First-principles data

Within HSE06, EuGe2-type barium disilicide (uniaxial strain ∥ [0001]: +1.2%) (remark: without LO-TO splitting) is found to have a highest Γ-point phonon frequency of 412 cm^-1. Experimentally, BaSi2 (orthorhombic, Pnma) has a highest zone-centre phonon of 486 cm⁻¹ (film, Raman microscopy).

Within rVV10, rhombohedral Ag1 Ca1 I1 Se1 (R3̄m, no. 166) (constrained to the CaAgTeI lattice) (remark: without LO-TO splitting) is found to have a highest Γ-point phonon frequency of 203 cm^-1.

tetragonal Au1 Cu3 Li2 (P4/mmm, no. 123) (constrained to the Pd₂AuCu₃ lattice) was studied in HSE06 (remark: without LO-TO splitting), where its highest Γ-point phonon frequency equals 371 cm^-1.

Within PBEsol, CaAl2Si2-type BaCd₂As₂ (at 0.5 GPa) (remark: without LO-TO splitting) is found to have a highest Γ-point phonon frequency of 168 cm^-1.

PtSb2 (Fm-3m) was studied in r2SCAN (remark: without LO-TO splitting), where its highest Γ-point phonon frequency equals 130 cm^-1. As measured, PtSb2 (Pa-3) has a highest zone-centre phonon of 202 cm⁻¹ (single crystal, 295 K, far-infrared reflectivity).

Within r2SCAN, cubic In1 Mg1 Rh2 (Fm3̄m, no. 225) (remark: without LO-TO splitting) is found to have a highest Γ-point phonon frequency of 283 cm^-1.

rhombohedral cadmium selenide (R3m, no. 160) (uniaxial strain ∥ [11̄00]: -3%) was studied in r2SCAN (remark: without LO-TO splitting), where its highest Γ-point phonon frequency equals 200 cm^-1.

Within PBE0, orthorhombic ordered MgZn₀.₅Cd₀.₅HfO₄ (Imm2, no. 44) (constrained to the Mg₂ZnCdPt₂O₈ lattice) (remark: without LO-TO splitting) is found to have a highest Γ-point phonon frequency of 750 cm^-1.